Calculated properties

formula & space group & case & experiment & functional & remark & result \\
\hline
BaPbF6 & R-3 & (11-20) surface, 11.1 Å film & - & HSE & - & surface formation energy 0.16 J/m2 \\
(0 1 0)-oriented orthorhombic MgCd2S3 surface & Cmc2_1 & 3.5 Å thick film & - & HSE12s & - & ionization energy 6.67 eV \\
Fe3As & Pm-3m & (111) surface, 6.2 Å film & - & GGA-PBEsol & - & vacuum work function 4.56 eV \\
(1 1 0)-oriented orthorhombic Si2CGe surface & Fmm2 & 9.7 Å thick film & - & r²SCAN & - & ionization energy 4.95 eV \\
orthorhombic InSb3S6 & Cmc2_1 & Sb_In^0 defect, supercell of 40 atoms & - & rVV10 & - & mean outward relaxation of the nearest neighbours around the defect 0.056 Å; largest displacement magnitude among host-lattice atoms 0.644 Å \\
NiCu2Al & R3m & - & - & EAM (force field) & doubtful: it relaxed to a cell whose proportions differ from the given one's by over 8%; without LO-TO splitting & ω_max(Γ) 285 cm-1 \\
trigonal Cs2NaMnH6 & P-3m1 & Cs_i^0 defect, pure-element reservoirs, 60-atom supercell & - & GGA-PBEsol & - & formation energy 0.98 eV \\
(1 0 0)-oriented orthorhombic MgHg4SeTe4 surface & Imm2 & 9.1 Å thick film & - & HSE & - & calculated minimum direct energy gap 1.485 eV \\
triclinic RbLiSnBr3Cl3 & P1 & - & - & GGA-PBEsol & - & cell volume per atom 31.8 Å3/atom \\
(0 0 1)-oriented tetragonal Sr2AlO4 surface & I4/mmm & 6.2 Å thick film & - & HSE & - & vacuum work function 4.62 eV \\
monoclinic Rb2Cd2OSe2 & C2/m & V_Cd^0 defect, supercell of 28 atoms & - & r²SCAN+rVV10 & doubtful: the moment doesn't fit the electron count, so bands are partly filled on this k-mesh & total magnetic moment per cell 1.326 Bohr magnetons; maximum atom-resolved spin moment 0.780 Bohr magnetons \\
tetragonal SrPdZnGa2 & I-4m2 & Zn_Pd^0 defect, pure-element reservoirs, 25-atom supercell & - & GGA-PBEsol & - & formation energy 0.63 eV \\
monoclinic Ag2GeSTe2 & Cm & Mg_Ag defect, 1 of 12 replaced & - & LDA & - & calculated ε(lowest unoccupied) − ε(highest occupied) 0.000 eV \\
orthorhombic Sc2InAlN4 & Pmm2 & - & - & MACE-MPA-0 (machine-learned potential) & - & ΔHf -1.13 eV atom⁻¹ \\
MoInO4 & P21/c & N substituting for O (site 1 of 4), 1 in 32 & - & GGA-PBEsol & - & substitution energy 2.91 eV \\
tetragonal Ti10Mn8FeRu & I4/mmm & - & - & PET-OMat-S (machine-learned potential) & - & cell volume per atom 13.4 Å3/atom \\
(0 0 1)-oriented orthorhombic ScZr2P surface & Cmcm & 12.5 Å thick film & - & HSE & - & N(E) within ~0.2 eV of EF 0.664 states/eV per atom \\
cubic MgLaCuGa & F-43m & Ag_Mg defect, 1 of 8 replaced & - & GGA-PBEsol & - & N(E) within ~0.4 eV of EF 0.427 states/eV per atom \\
scheelite-type LuVO4 & I4_1/a & Se_O defect, 3.12% Se-doped & undoped LuVO4 (I41/amd): band gap 3.87 eV (luminescence excitation spectra) & r²SCANh+SOC & - & calculated widest DOS gap near the Fermi level EF 2.215 eV; calculated ε(lowest unoccupied) − ε(highest occupied) 2.215 eV \\
orthorhombic Mg2LaCd3 & Amm2 & - & - & PET-OMat-S (machine-learned potential) & - & bulk modulus 40 GPa \\
stannite Cu2CdSnS4 & I-42m & Ca_Cu defect, 1 of 8 replaced & - & r²SCAN+rVV10 & - & substitution energy -2.03 eV \\
(1 1 1)-oriented cubic Mg2C surface & Fm-3m & 15.7 Å thick film & - & HSE & - & average nearest-neighbour interatomic distance 2.343 Å; film thickness (nucleus to nucleus) 14.08 Å; minimum interatomic distance 2.339 Å \\
orthorhombic BaPbSn2O6 & Pmm2 & Sr_Ba defect, 1 of 4 replaced & - & HSE & - & calculated widest DOS gap near the Fermi level EF 2.802 eV; calculated ε(lowest unoccupied) − ε(highest occupied) 2.802 eV \\
(1 0 0)-oriented tetragonal MgAg2SiS4 surface & I-42m & 13.7 Å thick film & - & HSE & - & average nearest-neighbour interatomic distance 2.240 Å; film thickness (nucleus to nucleus) 14.04 Å; minimum interatomic distance 2.072 Å \\